Compound	Space group	Case	Functional	Remark	Result	experiment
L12 ScPt3	Pm-3m	+1.5% uniaxial strain along [001]	PBEsol	-	wavenumber of the lowest-lying optical phonon at the Brillouin zone centre (negative if imaginary) 121.3 cm^-1; ab-plane electron-phonon resistivity at 300 K 15.43 μΩ·cm; c-axis resistivity due to electron-phonon scattering at 300 K 15.80 μΩ·cm; e-ph coupling constant 0.299; electronic mean free path at T = 300 K 8.922 nm	-
Al2 N3 Sc1	P-3m1	-	PBEsol	-	volume 9.3 A^3/atom	-
Na2HgS2	I4/mmm	-	PBEsol	-	total (electronic + ionic) dielectric constant 7.1	-
D019 Mg3Cd	-	-	PBEsol	-	G_H 25.24 GPa; VRH Young's modulus 63.64 GPa; single-crystal elastic constant C11 79.61 GPa; single-crystal elastic constant C12 26.82 GPa; single-crystal elastic constant C13 27.94 GPa; single-crystal elastic constant C33 74.66 GPa	-
AuCu2In	P3m1	-	PBEsol	-	electronic DOS in a window of about ±0.2 eV centered on the Fermi energy 0.264 states/eV per atom; G_H 24.86 GPa; VRH Young's modulus 69.72 GPa; single-crystal elastic constant C11 142.8 GPa; single-crystal elastic constant C12 111.1 GPa; single-crystal elastic constant C13 99.17 GPa	-
In2 Ti1	P4/mmm	-	PBEsol	-	D_calc 6.461 g/cm3; average nearest-neighbour interatomic distance 2.867 angstrom; a-axis lattice constant 4.915 angstrom; lattice parameter c 2.953 angstrom; average In-site bond length (5 nearest neighbors) 2.884 angstrom	-
cubic Laves phase CaNi2	-	-	r2SCAN	-	ΔE_f -0.12 eV atom⁻¹	-
Ga2 P1 Sb1	I-42d	-	HSE06	-	computed lowest direct bandgap 1.733 eV	-
Al1 N2 Sc1	P3m1	-1.5% biaxial strain in the (0001) plane	PBEsol	-	a-axis lattice constant 3.278 angstrom; lattice parameter c 5.208 angstrom; D_calc 3.425 g/cm3; average nearest-neighbour interatomic distance 1.934 angstrom; minimum first-shell distance around Al 1.883 angstrom; maximum distance from Al to its first-shell neighbors 1.961 angstrom	-
Au2S (gold(I) sulfide)	Pn-3m	at 2 GPa	PBE	-	electron effective mass m* 0.47 m₀	-
Al1 In1 P2	P-4m2	on the lattice of GaAlP2	AM05	-	electron effective mass m* 0.33 m₀	-
Mg1 O2 Zn1	P3m1	+2% biaxial strain in the (0001) plane	PET-OMat-S (machine-learned potential)	-	strain energy 5.577 meV per atom; mean in-plane stress (negative in compression) 3.500 GPa	-
Nb2 Ta1 W1	Fm-3m	-	PET-MAD-S 1.6 (machine-learned potential)	-	longitudinal wave speed c_L in a polycrystal 3.970 km s⁻¹; polycrystalline transverse sound velocity 1.804 km s⁻¹; θ_D^el 233.1 K	-
Ni2Ga3	P-3m1	-	AM05	-	electronic DOS in a window of about ±0.2 eV centered on the Fermi energy 0.270 states/eV per atom	-
Al3 Co1 Ni1 Pt1	P4mm	-	PBE	-	ΔE_f -0.69 eV atom⁻¹	-
O8 Ti1 Zr3	C222	-	PBEsol	-	mean Zr–neighbor distance (6 nearest neighbors) 2.086 angstrom	-
Ge1 Mo1	P-6m2	-	r2SCAN	-	electronic DOS in a window of about ±0.2 eV centered on the Fermi energy 0.358 states/eV per atom; mean Fermi velocity ⟨v_F⟩ 4.338 10⁵ m/s; Drude plasma energy ħω_p averaged over directions 3.541 eV; intraband plasma energy for polarisation parallel to the basal plane 3.120 eV; intraband plasma energy for polarisation parallel to the c axis 4.259 eV; bulk resistivity × MFP, directional mean 19.31 10⁻¹⁶ Ω m²	-
Al (aluminum)	-	-	PET-OMAD-S (machine-learned potential)	-	longitudinal wave speed c_L in a polycrystal 6.884 km s⁻¹; polycrystalline transverse sound velocity 3.668 km s⁻¹; θ_D^el 482.4 K	longitudinal speed of sound = 6.26 km/s (polycrystal, 293 K), transverse speed of sound = 3.08 km/s (293 K, isotropic solid), Debye temperature = 395 K (fcc)
Ba1 Li5	P6/mmm	-	LDA	without LO-TO splitting	highest-frequency Γ mode without LO–TO splitting 340 cm^-1	-
K2S	Fm-3m	+3% uniaxial strain along [111]	PBEsol	-	strain energy 2.018 meV per atom; uniaxial tensile stress (negative in compression) 0.672 GPa	-
AlB2-type titanium diboride	P6/mmm	-	PBE	-	volume 8.6 A^3/atom	volume = 8.55 Å³/atom (diffraction)
GaAuPdSn	P3m1	-	SevenNet-l3i5 (machine-learned potential)	-	bulk elastic modulus 84 GPa	-
Mg1 Se2 Zn1	R-3m	-	PBE	-	volume 20.5 A^3/atom	-
Cd1 S2 Zn1	P-4m2	-1.2% biaxial strain in the (001) plane	PBEsol	-	computed lowest direct bandgap 1.345 eV	-